[DFT-LDA] triclinic Se2F (P1, no. 1) (remark: doubtful: it includes the strain energy of another functional's geometry): formation energy from the elements = -0.69 eV/atom
[r2SCAN meta-GGA] rhombohedral ordered ScP0.5As0.5(11-20) surface (R-3m, no. 166), 9.4 Å slab: surface energy σ = 1.61 J/m2
[HSE06 hybrid DFT] Y7Rh3 (P63mc), neutral Y vacancy (site 1 of 3), 40-atom cell, Y-rich (remark: doubtful: it includes the strain energy of another functional's geometry): E_form = 2.46 eV
[DFT (PBEsol)] rhombohedral zinc cyanamide (R-3m, no. 166): atomic volume = 10.5 Å³/atom; vs expt.: ZnCN2 (I-42d): volume 13.16 Å³/atom (293 K, diffraction)